PBEsol predicts that CaHg2Zn2Te5 (R3m) (remark: doubtful: the gap is so narrow that the bands may be inverted) has a directionally averaged hole effective mass (harmonic mean) of 0.219 m₀.

HSE06 predicts that MgScPt (I4mm) has a mean density of states in a window of roughly ±0.2 eV centred on EF of 0.217 states/eV per atom, a ⟨vF⟩ of 7.620 10⁵ m/s, a Voigt–Reuss–Hill shear modulus of 43.07 GPa, an isotropic Young's modulus in the Voigt–Reuss–Hill (VRH) scheme of 110.8 GPa, a C11 of 138.5 GPa and a C12 of 91.39 GPa.

HISS gives Ti2Bi (I4/mmm) (under biaxial strain of +3% in the (100) plane) an average in-plane stress (σxx + σyy)/2 (tensile > 0) of 3.633 GPa.

PET-OMat-S (machine-learned potential) gives YCuSn (P4/nmm) an E_form of -0.59 eV atom⁻¹.

LDA predicts that VSnS2Se2 (P-3m1) has a volume per atom of 20.1 Å^3/atom.

r2SCAN predicts that YPb2 (Cmcm) (under biaxial strain of +1.5% in the (100) plane) (remark: without LO-TO splitting) has a highest Γ-point phonon frequency of 146 cm⁻¹.

HSE12 predicts that Ag2HgGeSe3Te (Cm) (at 3 GPa) has a volume per atom of 26.2 Å^3/atom.

PET-OMat-S (machine-learned potential) predicts that CrNiF6 (R-3) (remark: without LO-TO splitting) has a highest Γ-point phonon frequency of 614 cm⁻¹.

MACE-MPA-0 (machine-learned potential) gives TiIrCuGa (F-43m) a min. optical phonon freq. at Γ (imag. as negative) of 89.20 cm⁻¹.

SOGGA gives TiIrRhGa (I-4m2) an E_form of -0.86 eV atom⁻¹.

M06-SX gives CsAg2I3 (Immm) a calculated minimum direct energy gap of 3.277 eV and a directionally averaged hole effective mass (harmonic mean) of 0.582 m₀.

r2SCAN gives Y6BiO12 (R-3) (-0.8% uniaxial strain along [0001]) a volume per atom of 13.9 Å^3/atom.

vdW-DF3-opt2 gives La4Ag3Zn (P4/mmm) an E_form of -0.29 eV atom⁻¹.

PBEsol gives SrB2HfO6 (R-3c) a C13 of 74.51 GPa, a C33 of 120.7 GPa, a C44 of 23.97 GPa, a Poisson's ratio (Hill) of 0.332, a vL (polycrystal) of 5.585 km s⁻¹ and a transverse wave speed cT in a polycrystalline solid of 2.798 km s⁻¹.

LDA predicts that La2Fe3MoC4 (C222) (remark: doubtful: it includes the strain energy of another functional's geometry) has an E_form of -0.07 eV atom⁻¹.

SG4 predicts that ordered Cs0.5Na0.5Br (R-3m) (under 3 GPa pressure) (remark: without LO-TO splitting) has a highest Γ-point phonon frequency of 180 cm⁻¹.

r2SCAN gives Al2CO (P-4m2) an E_form of -1.47 eV atom⁻¹.

r2SCAN predicts that Fe3InAl2 (P4/mmm) has a mean density of states in a window of roughly ±0.2 eV centred on EF of 0.397 states/eV per atom, a spin polarization near EF of -39.49 % and a largest atomic spin magnetic moment of 2.793 μ_B.

r2SCAN predicts that zircon-type ScVO4 (I41/amd) (at 6 GPa) has a lattice constant a of 6.697 Å, a unit-cell parameter c of 6.061 Å, a theoretical density of 3.906 g/cm3 and a mean nearest-neighbour distance of 1.759 Å. Experimentally, ScVO4 (I41/amd) at ambient pressure has a = 6.8, c = 6.153 Å (powder X-ray diffraction) and a density of 3600 kg/m³.

B1WC predicts that ordered Cd0.2Hg0.4Zn0.4Te (R3m) has a calculated E_gap of 0.74 eV.

TM gives MgVN2 (R-3m) a calculated E_gap of 0.00 eV.

r2SCAN predicts that W6ZnSi (Pm-3) has a λep of 0.453 and an electron mean free path at 300 K of 6.096 nm.

rVV10 gives Hf3S4Te2 (P3m1) a min. optical phonon freq. at Γ (imag. as negative) of 17.28 cm⁻¹.

PBEsol predicts that InGaOSe2 (Cc) has a Voigt–Reuss–Hill shear modulus of 11.63 GPa, an isotropic Young's modulus in the Voigt–Reuss–Hill (VRH) scheme of 27.55 GPa, a Poisson's ratio (Hill) of 0.184, a vL (polycrystal) of 2.573 km s⁻¹ and a transverse wave speed cT in a polycrystalline solid of 1.601 km s⁻¹.